{"formula": "ordered Cd0.25Hg0.75Te", "sg": "I-42m", "case": "at 1 gigapascals", "xc": "r2SCANh", "computed smallest direct gap [eV]": 0.378}
{"formula": "ordered Ga0.5Al0.5N", "sg": "I-42d", "case": "-1.5% (001) biaxial strain", "xc": "hybrid DFT (HSE06)", "computed smallest direct gap [eV]": 4.388, "strain energy per atom [meV/atom]": 4.772, "mean biaxial stress (tension positive) [GPa]": -4.619}
{"formula": "anatase HfO2", "sg": "I41/amd", "case": "+1% uniaxial strain along [001]", "measured": "unstrained HfO2 (monoclinic, P21/c): smallest direct gap 5.61 eV (powder, 300 K, diffuse reflectance)", "xc": "PBE0", "computed smallest direct gap [eV]": 7.168}
{"formula": "SrAg2GeS2Se2", "sg": "C2", "xc": "DD-RSH-CAM", "computed smallest direct gap [eV]": 1.679}
{"formula": "zinc-blende CdS", "case": "uniaxial strain ε = -1% along [001]", "measured": "unstrained CdS (sphalerite, F-43m): band gap 2.4 eV", "xc": "LAK", "computed smallest direct gap [eV]": 1.728}
{"formula": "MgZn2Se3", "sg": "Pmn21", "xc": "DD-PBE0", "computed smallest direct gap [eV]": 2.805}
{"formula": "Mg4VSbAs6", "sg": "Cm", "xc": "hybrid DFT (HSE06)", "computed smallest direct gap [eV]": 0.785}
{"formula": "TiSn2S3Se3", "sg": "P3m1", "case": "same cell size and shape as ZrSn2S3Se3", "xc": "rVV10", "computed smallest direct gap [eV]": 0.425}
{"formula": "Hg2GeTe4", "sg": "I-4", "case": "+3.38% shear strain between [001] and [100]", "measured": "unstrained Hg2GeTe4 (I-4): band gap 0.4 eV (polycrystal, Goldsmid-Sharp estimate from the measured Seebeck maximum)", "xc": "DFT-LDA", "remark": "doubtful: the gap is so narrow that the bands may be crossed or inverted", "computed smallest direct gap [eV]": 0.039}
{"formula": "NaBrF2", "sg": "P63/mmc", "case": "same cell size and shape as NaClF2", "xc": "TM", "computed smallest direct gap [eV]": 1.433}
{"formula": "KSrRhH6", "sg": "F-43m", "case": "+3% biaxial strain in the (110) plane, other dimensions held", "xc": "HLE16", "computed smallest direct gap [eV]": 3.754}
{"formula": "HfSeH2", "sg": "R3m", "xc": "hybrid DFT (HSE06)", "computed smallest direct gap [eV]": 1.322}
{"formula": "Li2SnSe3", "sg": "Imm2", "xc": "hybrid DFT (HSE06)", "computed smallest direct gap [eV]": 1.975}
{"formula": "wolframite-type MgMoO4", "case": "-1.2% (001) biaxial strain", "measured": "MgMoO4 (C2/m): optical gap 4.97 eV (the energy at which the edge's Urbach tails converge, from 100 to 500 K, by optical absorption, on a single crystal)", "xc": "DFT (r2SCAN)", "computed smallest direct gap [eV]": 2.972}
{"formula": "ferroelectric LiNbO3", "case": "uniaxial strain ε = -1.2% along [0001]", "measured": "unstrained LiNbO3 (R3c): smallest direct gap 4.12 eV (optical absorption)", "xc": "QSGW", "computed smallest direct gap [eV]": 6.315}
{"formula": "Ba5P4", "sg": "Cmce", "case": "+1.5% (001) biaxial strain", "xc": "DFT (r2SCAN)", "computed smallest direct gap [eV]": 1.372}
{"formula": "LaAgMo2O8", "sg": "I-4", "case": "at 20 gigapascals", "xc": "AM05", "computed smallest direct gap [eV]": 1.893}
{"formula": "KBeP", "sg": "P63/mmc", "xc": "sX-LDA", "computed smallest direct gap [eV]": 1.429}
{"formula": "CsK2InCl6", "sg": "R3", "case": "-1% biaxial strain in the (0001) plane", "xc": "DFT (PBEsol)", "computed smallest direct gap [eV]": 3.946}
{"formula": "B2NP", "sg": "P3m1", "xc": "AM05", "computed smallest direct gap [eV]": 0.950}
{"formula": "WSe2", "sg": "R3m", "case": "on the lattice of WS2", "measured": "unstrained WSe2 (P63/mmc): smallest direct gap 1.69 eV (0 K, reflectance of the A exciton)", "xc": "hybrid DFT (HSE06)", "computed smallest direct gap [eV]": 2.272}
{"formula": "Cd2Ge2AsP2Sb", "sg": "C2", "xc": "DFT (r2SCAN)", "computed smallest direct gap [eV]": 0.447}
{"formula": "SrZnAsI", "sg": "R-3m", "xc": "r2SCAN0", "computed smallest direct gap [eV]": 2.115}
{"formula": "ordered Ge0.25Si0.75O2", "sg": "Pmmm", "xc": "MS-B86bl", "computed smallest direct gap [eV]": 4.316}